Task: estimate the PBE+D3(BJ) result for HfPtS4 (space group P2/m).
Answer: directionally averaged hole effective mass (harmonic mean) 0.576 m_e

Task: estimate the DFT (PBEsol) result for Ga2AlPAs2 (space group C2).
Answer: average electron effective mass 0.09 m_e

Q: What does r2SCAN meta-GGA give for Mg2Zn3O5 (space group Imm2) (-1.5% equibiaxial strain in (010))?
A: The directionally averaged hole effective mass (harmonic mean) is 1.275 m_e, the strain-induced change in total energy is 3.954 meV per atom and the average of the two in-plane principal stresses (tension taken as positive) is -3.449 GPa.

Task: estimate the DFT-LDA result for Mo2TiN3 (space group P2/m).
Answer: density of states within about 0.4 eV of the Fermi energy 0.650 states/eV per atom

Q: What does DFT (PBE) give for Mg2SnSiO6 (space group R3) (-1.5% equibiaxial strain in (0001))?
A: The average electron effective mass is 0.38 m_e.

Q: What does EAM (force field) give for Co2CuAl2 (space group R-3m) (-1.2% equibiaxial strain in (0001))?
A: The strain-induced change in total energy is 1.896 meV per atom and the average of the two in-plane principal stresses (tension taken as positive) is -2.030 GPa.

Task: estimate the PBE+D3(BJ) result for CdHgSeTe (space group P3m1) (uniaxial strain ε = -0.5% along [0001]).
Answer: lowest Γ-point phonon frequency excluding acoustic modes (imaginary reported as negative) 17.38 cm⁻¹

Q: What does LDA+U give for MgZnTe2 (space group P3m1)?
A: The calculated band gap Eg is 1.22 eV.

Task: estimate the DFT (PBE) result for cubic perovskite RbZnF3 (space group Pm-3m) (+1.5% biaxial strain in the (111) plane, other dimensions held).
Answer: mean NN distance 2.287 Å, shortest Rb–neighbor distance in the first coordination shell 2.976 Å and maximum distance from Rb to its first-shell neighbors 3.006 Å

Q: What does DFT (PBEsol) give for La2MnAlO6 (space group P4/mmm) (at 5 gigapascals)?
A: The cell parameter a is 3.788 Å, the cell parameter along the c axis is 7.520 Å, the crystallographic density Dx is 7.012 g/cm3, the mean NN distance is 2.034 Å, the shortest Al–neighbor distance in the first coordination shell is 1.845 Å and the maximum distance from Al to its first-shell neighbors is 1.894 Å.

Q: What does DFT-LDA give for Sr2BiNbO6 (space group I4/m)?
A: The average electron effective mass is 0.55 m_e.

Task: estimate the DFT (PBE) result for WRe (space group Cmmm) (at 16 GPa).
Answer: mean atomic volume 14.9 Å³ per atom

Q: What does PBE0@PBE give for GaAlO3 (space group Cm) (+2% equibiaxial strain in (100))?
A: The calculated band gap Eg is 5.56 eV.
Measurements on GaAlO3 (alloy, R-3c) find a band gap of 6.45 eV (film, XPS energy-loss onset).

Q: What does DFT-LDA give for Sn2GeSiO8 (space group I-4)?
A: The average electron effective mass is 0.21 m_e.

Q: What does DFT (PBE) give for Pt2GeSi (space group P21/m) (+1.5% equibiaxial strain in (010))?
A: The density of states within about 0.2 eV of the Fermi energy is 0.281 states/eV per atom, the strain-induced change in total energy is 4.446 meV per atom and the average of the two in-plane principal stresses (tension taken as positive) is 2.784 GPa.

Task: estimate the DFT (PBEsol) result for cubic lead hafnium oxide (optimized from Pm-3m input geometry).
Answer: mean atomic volume 14.0 Å³ per atom
Experiment gives PbHfO3 (Pbam) a volume of 13.97 Å³/atom (diffraction).

Task: estimate the PBE0 result for Li2O (space group Fm-3m).
Answer: calculated band gap Eg 7.53 eV
As measured, Li2O (Fm-3m) has a band gap of 8.0 eV (single crystal).

Q: What does DFT (PBEsol) give for RbAlSiO4 (space group P63)?
A: The mean atomic volume is 15.1 Å³ per atom.

Task: estimate the DFT-LDA result for Ge7SiC8 (space group P3m1) (-0.8% equibiaxial strain in (0001)).
Answer: density of states within about 0.4 eV of the Fermi energy 0.169 states/eV per atom

Q: What does DFT (PBE) give for TbCoSi (space group Pnma)?
A: The cell parameter a is 6.969 Å, the cell parameter along the b axis is 4.213 Å and the cell parameter along the c axis is 6.821 Å.

Task: estimate the DFT (PBE) result for K3Cl2I (space group P-6m2) (at 4 gigapascals).
Answer: calculated lowest direct bandgap 3.625 eV

Q: What does CHGNet 0.3.0 (machine-learned potential) give for Mg3Sc (space group Pm-3m)?
A: The K0 is 47 GPa.

Q: What does DFT (PBE) give for Ni3Cd3Se4 (space group Pm)?
A: The density of states within about 0.2 eV of the Fermi energy is 0.489 states/eV per atom.

Q: What does rigid-ion Morse (force field) give for Ba3Zr2SnO9 (space group P-3m1)?
A: The G_VRH is 98.56 GPa, the Young's modulus E in the Hill approximation is 247.8 GPa, the single-crystal elastic constant C11 is 296.4 GPa, the single-crystal elastic constant C12 is 101.5 GPa, the single-crystal elastic constant C13 is 111.7 GPa and the single-crystal elastic constant C33 is 286.7 GPa.